DFT results

[rigid-ion Morse (force field)] ScAlO₃ (C2/m, No. 12), +3% (001) biaxial strain: energy relative to the unstrained cell = 21.00 meV/atom, mean in-plane stress, positive in tension = 9.953 GPa
[GGA-PBE] SmO (Fm-3m), at 12 GPa: volume = 15 Å³/atom; vs measured: SmO (Fm-3m) at ambient pressure: volume = 15.52 Å³/atom (diffraction)